DFT results

PBEsol run on RbSe2 in I4/mmm, no. 139 finished: mass density = 4.135 g/cm³, average nearest-neighbour interatomic distance = 2.631 Å, a = 4.682 Å, c-axis length = 8.917 Å, average distance from the Se site to the atoms in its nearest-neighbour shell = 2.290 Å
PET-MAD-S 1.6 (machine-learned potential) run on TiRuGe in P4/nmm, no. 129 (remark: without LO-TO splitting) finished: ω_max(Γ) = 334 cm⁻¹
GLLB-SC run on rock salt BaS finished: theoretical bandgap energy = 4.41 eV [experimental value: band gap = 4.0 eV]
PBEsol run on LaNi2P2 in I4/mmm, no. 139 finished: 300 K lattice-scattering resistivity in the basal plane = 28.09 μΩ·cm, c-axis electron-phonon resistivity at 300 K = 17.10 μΩ·cm, electron-phonon coupling parameter = 0.335, electronic mean free path ℓ at 300 K = 7.862 nm [experimental value: resistivity = 152 μΩ cm (polycrystal, 300 K, four-probe ac)]
PET-OMAD-S (machine-learned potential) run on CdHgTe2 in P-4m2 finished: arithmetic mean of the Voigt and Reuss shear moduli = 11.12 GPa, VRH Young's modulus = 30.48 GPa, elastic stiffness coefficient c11 = 58.19 GPa, elastic stiffness coefficient c12 = 24.04 GPa, elastic stiffness coefficient c13 = 35.16 GPa, elastic stiffness coefficient c33 = 46.71 GPa
PBEsol run on GaAlNAs in P3m1 finished: enthalpy of formation = -0.25 eV atom⁻¹
PBEsol run on Cs4I3Br in Im-3m finished: aggregate compressional wave velocity V_P = 2.277 km s⁻¹, shear sound speed (polycrystalline) = 1.322 km s⁻¹, elastic Debye temperature θ_D = 123.5 K
r2SCAN run on rock salt ZrN in Fm-3m, no. 225, -0.75% biaxial strain in the (001) plane finished: bulk resistivity at room temperature = 13.8 μΩ·cm [experimental value: unstrained ZrN (cubic (A1), Fm-3m): resistivity = 13.6 μΩ cm]
r2SCAN run on Heusler HfCu2Al in Fm-3m, no. 225 finished: V/N = 14.6 Å³ per atom
LDA run on CaC2-I in I4/mmm finished: enthalpy of formation = 0.17 eV atom⁻¹ [experimental value: formation enthalpy = -14.2 kcal/mol, or -0.205 eV/atom (298 K)]
MACE-MPA-0 (machine-learned potential) run on PtCu2Al in Fm-3m, on the lattice of ZrCu2Al finished: elastic stiffness coefficient c11 = 60.91 GPa, elastic stiffness coefficient c12 = 93.18 GPa, elastic stiffness coefficient c44 = 49.08 GPa
r2SCAN run on NbGeSb in P4/nmm, no. 129 finished: ρλ along the c-axis = 58.34 10⁻¹⁶ Ω m²